Simulation summary

* Pt3Si in C2/m, -1.5% biaxial strain in the (001) plane: PBEsol volume per atom 14.5 A^3/atom
* niobium(IV) oxide (NbO₂) in Fmm2, No. 42: LDA volume per atom 12.0 A^3/atom [lab value: NbO2 (I41/a): volume 11.72 Å³/atom (diffraction)]
* Ag₆CuCo₅ in Cmmm, No. 65: SevenNet-0 (machine-learned potential) volume per atom 14.7 A^3/atom
* MoW₂ in Cmcm, No. 63: r2SCAN volume per atom 15.8 A^3/atom
* Ni₆CrHf in Pmm2, No. 25: PET-OMat-S (machine-learned potential) volume per atom 11.9 A^3/atom
* SnGa₂Rh₂ in P3̄m1, No. 164: PET-OMat-S (machine-learned potential) volume per atom 17.6 A^3/atom
* CuMn₇O₈ in P4/mmm, No. 123: r2SCAN+rVV10 (remark: not the ground state) volume per atom 10.6 A^3/atom
* Fe8Al in I4/mmm: PBEsol volume per atom 11.0 A^3/atom
* CdPbHg6Se8 in Pm: PET-OMat-S (machine-learned potential) volume per atom 31.9 A^3/atom
* ordered Mo₀.₅W₀.₅N₂ in P6̄m2, No. 187, (112̄0) plane strained biaxially by +1%: CHGNet 0.3.0 (machine-learned potential) volume per atom 9.8 A^3/atom
* AlAu₂BSe₄ in I4̄, No. 82: PBE0 volume per atom 21.4 A^3/atom
* beta-acetonitrile (methyl cyanide): PBEsol+D3(BJ) volume per atom 9.0 A^3/atom [lab value: volume 10.74 Å³/atom (206 K, diffraction)]
* PtTaSi in P6̄2m, No. 189: LAK volume per atom 15.5 A^3/atom
* In₇PBi₄Sb₂ in R3m, No. 160: SevenNet-l3i5 (machine-learned potential) volume per atom 37.4 A^3/atom
* CuAuBi2Te6 in Cm: PBEsol volume per atom 32.4 A^3/atom
* LaCsSTe in R3m, No. 160, (0001) plane strained biaxially by -2.4%: r2SCAN volume per atom 36.7 A^3/atom